DFT results

1. fluorite-type PtSn2 [Fm-3m]: GGA-PBEsol volume per atom 22.4 Å³/atom; vs lab value: volume 22.25 Å³/atom (diffraction)
2. Li2Mg [Fd-3m]: GGA-PBEsol volume per atom 19.7 Å³/atom
3. SnIrSr₂O₆ [P4/mmm, tetragonal]: GGA-PBEsol volume per atom 12.9 Å³/atom
4. MoTiN₂ [P-3m1, trigonal], +1% uniaxial strain parallel to [1-100]: MACE-MPA-0 (machine-learned potential) volume per atom 10.0 Å³/atom